ordered Sn$_{0.4}$Si$_{0.2}$Ge$_{0.4}$ (No. 160), ε$_{biax}$ = +2.4% in the (0001) plane, all other strains zero | TM | density of states within about 0.2 eV of the Fermi level: 0.080 states/eV per atom
UPtGe (No. 189) | PET-OMat-S (machine-learned potential) | lowest optical phonon at the zone centre (negative if imaginary): 38.98 cm⁻¹
TaV$_{5}$Nb (No. 2), at a pressure of 10 GPa | PET-OMat-S (machine-learned potential) | volume: 14 Å³/atom
Ba$_{4}$CuAuSi$_{6}$ (No. 42) | HSE06 | computed band gap: 0.0 eV
MnNi$_{6}$Ga (No. 123), uniaxial [001] strain of -1.6% | PBEsol+DMFT | largest lasting moment of a d shell in the paramagnet: 3.249 μB | largest instantaneous moment of a d shell: 3.482 μB
L12 Ni$_{3}$Sn (No. 221), +1% (001) biaxial strain | HSEsol | mean Fermi velocity: 3.082 10⁵ m/s
Rh$_{2}$AgGe (No. 225) | rSCAN | density of states within about 0.2 eV of the Fermi level: 0.392 states/eV per atom | mean Fermi velocity: 5.198 10⁵ m/s
Sb$_{2}$TeO$_{6}$ (No. 41) | HSE06 | onset of strong absorption (10 per μm): 3.670 eV | reflectance at 589 nm: 16.86 % | refractive index at 589 nm: 2.393 | extinction coefficient at 589 nm: 0.039 | refractive index at 193 nm: 2.426 | extinction coefficient at 193 nm: 1.079
Rb$_{2}$InBiCl$_{6}$ (No. 146) | PBEsol | formation energy: -1.4 eV/atom
SrB$_{2}$F$_{8}$ (No. 164) | r2SCAN+rVV10 | computed smallest direct gap: 8.759 eV
RhCu$_{3}$Al$_{4}$ (No. 123) | LDA | density of states within about 0.2 eV of the Fermi level: 0.348 states/eV per atom
NiHgF$_{6}$ (No. 148) | r2SCAN | lattice constant a: 4.986 Å | lattice constant c: 13.98 Å | density: 6.181 g/cm³ | mean distance to the nearest neighbour: 1.850 Å
Sc$_{2}$AuIn$_{3}$ (No. 156) | PET-MAD-S 1.6 (machine-learned potential) | formation energy: -0.6 eV/atom
NbCrTi4Si2C8 (Pm) | PBEsol | net magnetic moment: 0.1 μB/atom
CAuClSe (No. 63), -1.5% (010) biaxial strain | rVV10 | volume: 25 Å³/atom
MoCo$_{2}$Al (No. 225), parallel spins | LDA | density of states within about 0.4 eV of the Fermi level: 1.186 states/eV per atom | spin polarisation near the Fermi level: -14.18 % | largest spin moment on one atom: 0.767 μB
chromium gallium carbide MAX phase | optPBE-vdW | density of states within about 0.2 eV of the Fermi level: 0.901 states/eV per atom
MnRhCu$_{6}$ (No. 69) | PBEsol | net magnetic moment: 0.5 μB/atom
Ca3Al2O6 (I4/mmm) | PBEsol | hole mass (harmonic mean over directions): 1.011 m_e | shear modulus (Hill average): 74.94 GPa | Young's modulus (Hill average): 191.6 GPa | elastic constant C11: 221.3 GPa | elastic constant C12: 167.8 GPa; vs measured: Ca3Al2O6 (Pa-3): Young's modulus 145 GPa
YInIr2O7 (Imma) | r2SCAN | density of states within about 0.4 eV of the Fermi level: 0.424 states/eV per atom | shear modulus (Hill average): 99.70 GPa | Young's modulus (Hill average): 259.6 GPa | Poisson's ratio (Hill average): 0.302 | longitudinal speed of sound in a polycrystal: 6.214 km/s | transverse speed of sound in a polycrystal: 3.312 km/s
titanium(II) selenide (TiSe) (No. 62) | AM05 (remark: doubtful: it includes the strain energy of another functional's geometry) | formation energy: -1.2 eV/atom; vs measured: TiSe (phase not stated): formation enthalpy -222 kJ/mol (298.15 K, provisional value, uncertainty 42 kJ/mol, phase homogeneity range uncertain, calorimetry)
Ga$_{5}$AlP$_{4}$Sb$_{2}$ (No. 25) | TM | hole mass (harmonic mean over directions): 0.249 m_e
HfGe (Pnma) | PBEsol | density: 11.71 g/cm³ | mean distance to the nearest neighbour: 2.665 Å | lattice constant a: 6.899 Å | lattice constant b: 3.900 Å | lattice constant c: 5.296 Å | mean distance from the Ge site to its 9 nearest neighbours: 2.751 Å; vs measured: a = 7.066 Å (polycrystal, powder X-ray diffraction, on the paper's own axes)
Hf$_{6}$Bi$_{2}$P (No. 189) | r2SCAN (remark: doubtful: two programs disagree under PBEsol) | refractive index at 589 nm: 4.146
B2 TaRu | PBEsol | formation energy: -0.3 eV/atom
HfSnW$_{2}$O$_{10}$ (No. 8) | r2SCAN | volume: 13 Å³/atom
MgYNi$_{4}$ (No. 216), uniaxial [110] strain of +2% | HSE06 | density of states within about 0.2 eV of the Fermi level: 0.354 states/eV per atom
L12 FePd$_{3}$ (No. 221), uniaxial [110] strain of -0.8% | HISS | computed band gap: 0.0 eV; vs measured: unstrained FePd3 (Pm-3m): band gap 0 eV (a metal, no gap)
Ag$_{2}$CoSiTe$_{4}$ (No. 121), +0.8% (001) biaxial strain | r2SCAN | density of states within about 0.2 eV of the Fermi level: 0.200 states/eV per atom | spin polarisation near the Fermi level: -90.03 % | largest spin moment on one atom: 2.314 μB | energy relative to the unstrained cell: 0.531 meV/atom | mean in-plane stress, positive in tension: 0.410 GPa
CoRh$_{3}$As$_{4}$P$_{4}$ (No. 1) | LAK (remark: doubtful: it includes the strain energy of another functional's geometry) | formation energy: -0.4 eV/atom
TaW$_{3}$S$_{4}$Se$_{4}$ (No. 44), -1.6% (010) biaxial strain | rVV10 | volume: 20 Å³/atom
Sr$_{2}$BiTaO$_{6}$ (No. 225) | HSE06 | computed band gap: 3.3 eV